Computed values

MnAgIn2Te4 (I-42m), -1.5% biaxial strain in the (001) plane
functional: HSEsol
computed electronic band gap: 0.00 eV

Pb2ZrSnO6 (No. 6), +1.5% equibiaxial strain in (001)
functional: r2SCAN
V/N: 14.5 Å^3/atom

Mn2NiIn3 (No. 123)
functional: SOGGA
heat of formation: 0.09 eV per atom

BaLaPd2As2 (No. 164)
functional: LDA
remark: doubtful: it includes the strain energy of another functional's geometry
heat of formation: -1.12 eV per atom

TiIrGe (No. 187)
functional: LDA+SOC
density of states within about 0.2 eV of the Fermi energy: 0.663 states/eV per atom
⟨v_F⟩: 4.147 10⁵ m/s

PdPtTe4 (No. 29)
functional: MACE-MPA-0 (machine-learned potential)
heat of formation: -0.32 eV per atom

ScInGaCoO6 (No. 146)
functional: PBEsol
remark: doubtful
average electron effective mass: 2.45 m_0

Bi2SSe2 (No. 160)
functional: rev-vdW-DF2
heat of formation: -0.41 eV per atom

CuAl2S3I (Cm), +1.5% uniaxial strain along [100]
functional: r2SCAN
V/N: 22.6 Å^3/atom

Co2ScO6 (No. 162), cell parameters taken from Co2BiO6
functional: HSE06
highest spin magnetic moment among all atomic sites: 0.369 μ_B

C26H16 (No. 2), at 1 GPa
functional: r2SCAN
computed electronic band gap: 0.00 eV
expt.: C26H16 (P-1) at ambient pressure: optical gap 1.4 eV (lowest singlet exciton)

Fe3As2O8 (No. 2), +1% equibiaxial strain in (001)
functional: r2SCAN+rVV10
highest spin magnetic moment among all atomic sites: 3.498 μ_B

TiIrSi (No. 189)
functional: r2SCAN
density of states within about 0.2 eV of the Fermi energy: 0.576 states/eV per atom

Mg2Pt4B (No. 65), at 12 GPa
functional: PBEsol
V/N: 13.9 Å^3/atom

BaYGe2 (Cmcm)
functional: PBEsol
V/N: 26.8 Å^3/atom

Al2GaSb2As (No. 107)
functional: rMS-RPBEl
V/N: 22.0 Å^3/atom

Ba4Zn6TlCdSn8 (No. 121)
functional: r2SCAN
heat of formation: -0.44 eV per atom

Ir3Si4 (No. 12)
functional: vdW-DF2
remark: doubtful: it includes the strain energy of another functional's geometry
heat of formation: -0.23 eV per atom

BeCuSn2As4 (No. 82)
functional: PET-MAD-S 1.6 (machine-learned potential)
lowest optical phonon frequency at Γ (imaginary shown as negative): 77.10 cm⁻¹

Mo2Co (No. 140)
functional: PET-OMat-S (machine-learned potential)
heat of formation: 0.00 eV per atom

MoNi4 (I4/m), +1.5% uniaxial strain along [110], other dimensions held
functional: r2SCAN
density of states within about 0.2 eV of the Fermi energy: 0.986 states/eV per atom
E_strained − E_unstrained: 2.627 meV/atom
σ_uniaxial (tensile > 0): 5.307 GPa

CdSnP2 (P-4m2)
functional: rSCAN
V/N: 25.4 Å^3/atom

BaMgNi5P2 (No. 123)
functional: PBEsol+DMFT
largest paramagnetic-state d-shell local moment at long times: 0.105 μ_B
largest instantaneous d-shell moment m_inst: 0.973 μ_B
ratio of the quasiparticle effective mass to the band mass: 1.373

Cs2InBiI6 (Fm-3m), -1.5% biaxial strain in the (111) plane
functional: PET-OMAD-S (machine-learned potential)
E_strained − E_unstrained: -1.089 meV/atom
average of the two in-plane principal stresses (tension taken as positive): -0.101 GPa